Formula & Symmetry & Case & observed & Functional & Remark & Result \\
\hline
Cs$_2$Ag$_2$TiS$_4$ & P4$_2$/mcm, No. 132 & at the r2SCAN+rVV10 geometry & - & mBJ & - & calculated smallest direct gap 2.03 eV \\
δ-YH$_2$ & Fm$\bar{3}$m, No. 225 & - & formation enthalpy = -0.777 eV per atom & vdW-DF-cx & - & formation energy from the elements -0.77 eV/atom \\
FeAl$_2$O$_4$ spinel & - & - & a = 8.15 Å (hercynite, spinel, 298 K, X-ray diffraction) & HSE06+D3 & D3 may have made this false & lattice parameter a 8.078 Å \\
cubic perovskite KMnF$_3$ & Pm$\bar{3}$m, No. 221 & - & - & r²SCAN0 & - & calculated E$_{gap}$ 6.40 eV \\
B1 CsH & - & - & bulk modulus = 8 GPa (NaCl structure) & AM05 & - & incompressibility 9 GPa \\
CsSnI3 & Pnma & - & - & vdW-DF2 & it relaxed far from the starting structure & calculated E$_{gap}$ 1.33 eV \\
B1 KI & - & at the r2SCAN+rVV10 geometry & electronic permittivity = 2.65 (290 K) & r²SCAN+rVV10 with independent particles and HSE06's gap & - & clamped-ion dielectric permittivity ε(∞) 2.97 \\
InF3 & R-3c & on the r2SCAN structure & band gap = 8.2 eV & G0W0 from HSE06 & - & calculated E$_{gap}$ 9.06 eV \\
gaspéite (NiCO$_3$) & - & - & formation enthalpy = -689.1 kJ/mol (single crystal, 298 K) & r²SCAN+rVV10 & - & formation energy from the elements -1.46 eV/atom \\
RbTbSe2 & R-3m & - & - & PBE0 & 4f levels left out & calculated E$_{gap}$ 3.40 eV \\
ZnCr$_2$O$_4$ & Fd$\bar{3}$m, No. 227 & - & - & DFT (r2SCAN) & - & calculated smallest direct gap 2.64 eV \\
barite (BaSO$_4$) & - & - & - & B3LYP & - & calculated smallest direct gap 8.22 eV \\